Relaxed structures from a DFT study of interstitial Fe in ZnInGaO4 (R3m)

They can include metastable forms and reference structures, such as a clean host or a free molecule. Learned potentials proposed many of the starting structures, and made any amorphous part.

A periodic cell (FeGa9In9O36Zn9, charge +3, net moment 5 μB), relaxed in DD-RSH-CAM with forces of up to 0.18 eV/Å left:
64
Lattice="-4.966 -8.6013 0 4.966 -8.6013 0 -1.6553 -4.7785 8.5883" pbc="T T T"
Zn -3.344 -11.405 0.027
Zn 3.329 -11.408 0
Zn -1.685 -8.557 0.027
Zn 1.673 -8.567 0.042
Zn -0.01 -5.683 0.031
Fe -0.001 -11.31 0.247
Zn -3.109 -5.784 0.237
Zn 3.101 -5.78 0.245
O -0.004 -15.139 0.531
O -1.565 -12.389 0.524
O 1.583 -12.374 0.565
O -3.331 -9.49 0.599
O -0.005 -9.496 0.617
O 3.315 -9.51 0.62
O -0.024 -3.788 0.611
O -1.553 -6.712 0.686
O 1.542 -6.717 0.678
O -0.009 -11.418 2.419
O -1.681 -14.29 2.484
O 1.667 -14.298 2.5
O -3.282 -11.443 2.467
O 0 -17.121 2.562
Ga -0.009 -15.228 2.581
Ga -1.671 -12.389 2.634
Ga 1.656 -12.394 2.609
O 3.294 -11.44 2.596
Ga -3.309 -9.517 2.551
Ga 3.312 -9.507 2.562
O -1.647 -8.583 2.589
O 1.638 -8.577 2.62
Ga -1.618 -6.675 2.646
Ga 1.62 -6.667 2.639
O 0.009 -5.689 2.64
Ga 0.015 -3.792 2.556
Ga -0.012 -9.494 2.653
O -1.654 -18.105 4.541
O -0.043 -15.22 4.535
O -4.913 -12.366 4.511
O -1.636 -12.382 4.524
O 1.581 -12.389 4.517
O -3.313 -9.563 4.506
O -3.256 -15.253 4.574
O -0.013 -9.58 4.56
O -1.672 -6.657 4.552
In 3.311 -11.496 5.391
In 0.05 -17.149 5.462
In 1.598 -8.554 5.512
In -1.655 -14.268 5.615
In 1.646 -14.302 5.624
In -3.306 -11.432 5.598
In -1.673 -8.571 5.61
In -0.004 -5.69 5.605
In -0.02 -11.444 5.652
O -3.304 -13.336 6.638
O -1.674 -10.482 6.646
O -3.342 -7.617 6.616
O -0.003 -7.612 6.623
O -1.667 -4.703 6.593
O -0.015 -13.349 6.658
O -5.035 -10.432 6.702
O 1.714 -10.446 6.699
O -1.652 -16.369 6.85
Zn -1.659 -18.295 7.549
Zn -1.661 -21.904 8.579
